- Ag1 Co3 Cu3 (R3m): DFT-r2SCAN density of states within about 0.2 eV of the Fermi level 0.555 states/eV per atom, spin polarisation near the Fermi level -51.91 %, largest spin moment on one atom 1.960 μB
- MoW4Al (C2/m): DFT-PBEsol longitudinal speed of sound in a polycrystal 5.254 km/s, transverse speed of sound in a polycrystal 2.795 km/s, elastic Debye temperature 373.2 K
- Hf1 Te1 (P4/nmm), isolated sheet, 2-layer slab: rVV10 work function 3.57 eV
- Br5 Cs2 Li3 (C2/m), substitutional Te on the Br site (Te_Br) (4-fold site), 1-in-15 replacement: DFT-PBEsol substitution energy 3.14 eV
- Ga2 Te5 (I4/m), substitutional Ge on the Te site (Ge_Te) (4-fold site), 1-in-20 replacement: DD-PBE0 theoretical widest gap near the Fermi level 1.182 eV, theoretical gap between filled and empty levels 1.182 eV; vs lab value: Ga2 Te5 (I4/m): smallest direct gap = 1.36 eV (film, optical absorption corrected for scattering)
- Hf2Al (P63/mmc): DFT-r2SCAN elastic constant C33 225.1 GPa, elastic constant C44 71.65 GPa, Poisson's ratio (Hill average) 0.263, longitudinal speed of sound in a polycrystal 4.382 km/s, transverse speed of sound in a polycrystal 2.485 km/s, elastic Debye temperature 304.5 K
- rutile MoO2 (P42/mnm), (101) surface, 5.2 Å film: DFT-PBEsol work function 4.41 eV; vs lab value: MoO2 (P21/c): work function = 5.9 eV (photoemission spectroscopy)
- Co2Ge3O8 (C2/m), Sn substituting for Ge (site 2 of 2), 1 in 6: DFT-r2SCAN net spin moment of the cell 12 μB, largest spin moment on one atom 2.595 μB